Simulation summary

IrMnCrSi(1 1 0) [F-43m, #216], 6.2 Å thick by GGA-PBEsol (remark: doubtful) → density of states N(E) averaged over approximately EF ± 0.2 eV 0.790 states/eV per atom, spin polarisation in the vicinity of the Fermi level 10.92 %, largest on-site spin moment 3.136 Bohr magnetons
AuPtScMg [F-43m, #216], Au-site Cd, 1-in-16 replacement by r²SCAN+D3(BJ)-ATM → density of states N(E) averaged over approximately EF ± 0.4 eV 0.464 states/eV per atom
AlNi2Mg(1 1 0) [Fm-3m, #225], 8.3 Å thick by HISS → calculated bandgap 0.0 eV
ordered Ta0.5Nb0.5N [P3m1, #156] by r²SCAN-L (remark: doubtful: it includes the strain energy of another functional's geometry) → heat of formation -1.2 eV/atom
Ga3N2P [P3m1, #156], neutral vacant Ga site (next to 1 N), 24-atom supercell, referenced to the pure elements by GGA-PBEsol → energy of formation 1.2 eV
CrAu8 [I4/mmm], (110) surface, 12.2 Å film by HSE → work function 4.9 eV
AlTa2 [I41/amd, #141] by GGA-PBEsol → calculated bandgap 0.0 eV [observed: AlTa2 (P42/mnm): band gap = 0 eV (metallic, no gap)]
AuPdV2S4 [P-3m1, #164], vanadium-site Mn, 1-in-8 replacement by LDA (remark: doubtful: it includes the strain energy of another functional's geometry) → substitution energy E_sub 1.3 eV
LiK2Sb [Cmcm, #63], neutral vacant Sb site, 32-atom supercell, referenced to the pure elements by r²SCAN+rVV10 → energy of formation 3.5 eV
Sc4HfAl2 [R-3m] by PET-OMAD-S (machine-learned potential) → heat of formation -0.2 eV/atom
ordered In0.6Al0.4Sb [Cm, #8], neutral In-on-Sb antisite defect (site 3 of 3), supercell of 30 atoms by r²SCAN → mean radial displacement of the defect's first coordination shell (positive outward) -0.024 angstrom, maximum host-atom displacement 0.083 angstrom
KCsTeCl4I2 [I-4m2, #119] by TASK → lowest photon energy hν with α ≥ 10 μm⁻¹ 2.731 eV, R at 589 nm 14.92 %, 589 nm refractive index 2.259, 589 nm extinction coefficient 0.000, 193 nm refractive index 1.814, 193 nm extinction coefficient 1.189
Ga6Te5Se [Cm, #8], free-standing 2D crystal, layer count 1 by r²SCAN+D4 (remark: doubtful) → CBM depth below vacuum 3.5 eV
TiAg2Cs2S4 [P42/mcm, #132], Ti-site Zr, 1-in-4 replacement by evGW0@PBEsol → calculated max. energy gap near EF 3.309 eV, calculated occupied-unoccupied gap 3.309 eV [observed: undoped TiAg2Cs2S4 (P42/mcm): band gap = 2.44 eV (optical absorption)]
AlLi2BS4 [I-4, #82], B-site Si, 1-in-8 replacement by r²SCAN (remark: doubtful: the moment doesn't fit the electron count, so bands are partly filled on this k-mesh) → total spin moment per cell 0.750 Bohr magnetons, largest on-site spin moment 0.175 Bohr magnetons
CoCsF3(11-20) [P63/mmc, #194], 6.2 Å thick by PBEsol+DMFT → max. long-lived d moment (PM state) 2.927 Bohr magnetons, largest instantaneous d-electron local moment 2.939 Bohr magnetons
Cu2AgSrSb2 [P-3m1, #164], Sr-site La, 1-in-4 replacement by HSE → substitution energy E_sub -1.0 eV
TiBa2O4 [P21/c, #14] by PBEsol+DMFT → max. long-lived d moment (PM state) 0.027 Bohr magnetons, largest instantaneous d-electron local moment 1.246 Bohr magnetons
TiHfGe(0 0 1) [I4/mmm, #139], 7.4 Å thick by r²SCAN → surface energy σ 1.9 J/m^2
LuPo [Fm-3m], La substituting for Lu, 1 in 16 by vdW-DF2 (remark: doubtful: it includes the strain energy of another functional's geometry) → substitution energy E_sub -1.4 eV
PbScIO6 [P312, #149] by r²SCAN → calculated max. energy gap near EF 2.436 eV, calculated occupied-unoccupied gap 2.436 eV
KH2CoPO5 [Pmn21], neutral P-on-Co antisite, 40-atom cell by r²SCAN → total spin moment per cell 8 Bohr magnetons, largest on-site spin moment 2.439 Bohr magnetons
CrBr2(0 0 1) [P42/mnm, #136], 3.7 Å thick by PET-OMat-S+D3(BJ) (machine-learned potential) → surface energy σ 0.4 J/m^2
ThBaSb2(11-20) [R-3m, #166], 9.2 Å thick by HLE17 → IP 4.4 eV
Ag2RbPS2Se2 [C2, #5], Ag-site Pb, 1-in-8 replacement by TPSSh → calculated max. energy gap near EF 0.950 eV, calculated occupied-unoccupied gap 0.773 eV, total spin moment per cell 1 Bohr magnetons, largest on-site spin moment 0.208 Bohr magnetons
In5Ag4(1 0 0) [C2/m, #12], 10.0 Å thick by HISS → calculated bandgap 0.0 eV
Cs4BiSbO5 [Cm] by HSE → volume 28 Å³/atom
ordered Cs0.25Li0.75Ta0.75Nb0.25S3 [R-3, #148] by HSE → calculated bandgap 0.5 eV
IrNb2Ta [P42/mmc, #131], neutral vacant Ta site, 32-atom supercell, referenced to the pure elements by PET-OMat-S (machine-learned potential) → energy of formation 3.1 eV
AgPd2Y4(10-11) [R-3m, #166], 12.6 Å thick by BEEF-vdW → density of states N(E) averaged over approximately EF ± 0.2 eV 0.873 states/eV per atom
CrTmO4 [I41/amd, #141] by GGA-PBEsol → volume 13 Å³/atom [observed: volume = 12.74 Å³/atom (diffraction)]
TiZr2N [P63/mmc, #194] by r²SCAN+D3(BJ)-ATM+SOC → calculated bandgap 0.0 eV